Computed values

compound, symmetry, case, functional, remark, magnetization M [μB per atom], experimental value
MnCoSn2, P6/mmm, spins parallel, DFT-PBEsol, -, 0.5, -
L10 PdFe, "P4/mmm, No. 123", ↑↑ spin arrangement, DFT-PBEsol, -, 1.6, "Fe0.5Pd0.5 (alloy, Fm-3m): saturation moment per atom = 1.586 μB"
ReLi2I6, "P-31m, No. 162", -, MGGAC, not the ground state, 0.3, -
breathing pyrochlore Cr4InCuSe8, -, tetrahedral spin order, DFT (LDA), -, 0.0, -